cubic Ti3AlN (Pm-3m) (uniaxial strain ε = +3% along [110]) was studied in DFT (PBEsol) (remark: doubtful), where its energy difference ΔE with respect to the unstrained lattice equals 3.866 meV atom⁻¹.

Within GW (G0W0@PBEsol), B1 lead monotelluride (+0.5% equibiaxial strain in (001)) is found to have a calculated energy gap of 1.07 eV. Measurements on unstrained PbTe (rock salt, Fm-3m) find a band gap of 0.31 eV (300 K).

cubic lanthanum vanadium trioxide (LaVO3) (Pm-3m) (under an applied pressure of 2 GPa) was studied in SCAN, where its volume equals 11.7 Å³ per atom. As measured, LaVO3 (Pm-3m) at ambient pressure has a volume of 11.96 Å³/atom (diffraction).

Within LAK, ScAlN2 (P3m1) is found to have a volume of 12.6 Å³ per atom.

Within PET-OMAD-S (machine-learned potential), trigonal TaSiC2 (P3m1) is found to have an E_form of 0.00 eV per atom.

tetragonal ordered ZrGe0.5Si0.5O4 (I-4) was studied in DFT (PBEsol), where its static εr equals 17.2.

trigonal Ga5AlAs6 (P3m1) (-1.2% equibiaxial strain in (0001)) was studied in PET-OMAD-S (machine-learned potential), where its volume equals 22.3 Å³ per atom.

BN (P-6m2) (+4.5% biaxial strain in the (0001) plane) was studied in r2SCAN+rVV10 (remark: doubtful), where its reciprocal of the direction-averaged inverse hole effective mass equals 1.013 m0.

Within DFT (PBE), PtCo3Si4 (Amm2) (+3.38% shear strain between [100] and [001]) is found to have a total magnetic moment per atom of 0.17 μB per atom.

Within PET-OMat-S (machine-learned potential), wurtzite carborundum is found to have a volume of 10.5 Å³ per atom. Experimentally, SiC (P63mc) has a volume of 10.34 Å³/atom (diffraction).

Within PBE+rVV10L, tetragonal KNaMgF4 (I4mm) (-3.6% equibiaxial strain in (001)) is found to have a conduction-band effective mass of 0.58 m0.

Within DFT (PBE), tetragonal Sr2PbSn3O9 (P4/mmm) (under an applied pressure of 4.5 GPa) is found to have a calculated direct band gap of 1.631 eV.

rhombohedral Sn3Si4Ge7 (R3m) (R3m ordering, 29% unlike pairs) was studied in GFN1-xTB (tight binding) (remark: without LO-TO splitting), where its top zone-centre optical mode equals 345 cm^-1.

Within PBE+D3(BJ), monoclinic Bi2Sb4Se2Te7 (C2/m) is found to have a shortest Sb–neighbor distance in the first coordination shell of 2.968 Å and a longest center-to-vertex distance in the Sb coordination polyhedron of 3.100 Å.

Within DFT (PBE), hexagonal ordered W0.5Mo0.5N (P6_3/mmc) (+1.5% uniaxial deformation along [0001], cell otherwise fixed) is found to have an average DOS within approximately ±0.2 eV of the Fermi level of 0.377 states/eV per atom.

hexagonal TaMoCo6 (P-6m2) (-0.75% equibiaxial strain in (0001)) was studied in revPBE, where its average DOS within approximately ±0.2 eV of the Fermi level equals 0.976 states/eV per atom.